trigonal Al$_3$B$_3$N$_3$SbP$_2$ (P31m, No. 157) by DD-r2SCANH -> calculated E$_g$ 1.46 eV
monoclinic UCd$_2$O$_5$ (C2/c, No. 15) by PBEsol -> calculated E$_g$ 1.98 eV
ScW5 (C2/m) by HISS -> calculated E$_g$ 0.00 eV
hexagonal ZrNbC$_2$ (P$\bar{6}$m2, No. 187), at 5 GPa by HSE12 -> calculated E$_g$ 0.00 eV
K4NiPdS4 (C2/m), -2.4% biaxial strain in the (001) plane by PBEsol -> calculated E$_g$ 0.73 eV
orthorhombic Sc$_3$ZnC (Cmcm, No. 63), in the Sc$_3$ZnO lattice by HSE06 -> calculated E$_g$ 0.00 eV
cubic MnNiSn (F$\bar{4}$3m, No. 216) by HSE06 -> calculated E$_g$ 0.00 eV
orthorhombic Pd$_3$S (Cmcm, No. 63) by HISS -> calculated E$_g$ 0.00 eV
hexagonal CaIrO$_3$ (P6$_3$22, No. 182), at 2 GPa by mBEEF -> calculated E$_g$ 0.00 eV [lab value: CaIrO3 (post-perovskite, Cmcm) at ambient pressure: band gap 0.34 eV (resistivity)]
orthorhombic Ba$_4$NiBiO$_8$ (Cmmm, No. 65), [001] axis strained by +4.5%, remaining dimensions unchanged by PBEsol+DMFT -> calculated E$_g$ 0.00 eV
tetragonal Sr$_2$Ca$_2$Sb$_2$S (I4/mmm, No. 139) by rSCAN -> calculated E$_g$ 1.11 eV
rhombohedral MgHg$_3$STe$_3$ (R3m, No. 160) by MVS -> calculated E$_g$ 0.64 eV
rhombohedral Na$_2$Li$_2$SrP$_2$ (R$\bar{3}$m, No. 166) by PBEsol -> calculated E$_g$ 1.04 eV
In4GaB2P7 (Imm2) by LDA (VWN) -> calculated E$_g$ 0.16 eV
cubic MoMnAs (P$\bar{4}$3m, No. 215), [110] axis strained by +1.5%, remaining dimensions unchanged by HSE06 -> calculated E$_g$ 0.00 eV
Cr2Pd3Pt5 (Pm), no spin by HSE06 -> calculated E$_g$ 0.00 eV
C18Br6 (Fdd2) by rVV10 -> calculated E$_g$ 1.50 eV
SnSe2 (P63/mmc) by rSCAN -> calculated E$_g$ 0.00 eV [lab value: SnSe2 (P-3m1): band gap 1.31 eV (indirect absorption edge at 5-300 K)]
Ti2In (Cmcm) by HSE06 -> calculated E$_g$ 0.00 eV
Nb2TaW6 (C2/m) by WC -> calculated E$_g$ 0.00 eV
tetragonal Ta$_8$Ni$_3$Pt (P422, No. 89) by r2SCAN-L -> calculated E$_g$ 0.00 eV
Zn2Hg3SSe4 (R3m) by BEEF-vdW -> calculated E$_g$ 0.00 eV
monoclinic Fe$_2$PdPtTe$_8$ (C2/m, No. 12), biaxial ε$_∥$ = +1%, (001) plane by r2SCAN -> calculated E$_g$ 0.00 eV
rhombohedral In$_3$Al$_2$N$_2$P$_3$ (R3m, No. 160), biaxial ε$_∥$ = -3%, (0001) plane by PBEsol -> calculated E$_g$ 0.00 eV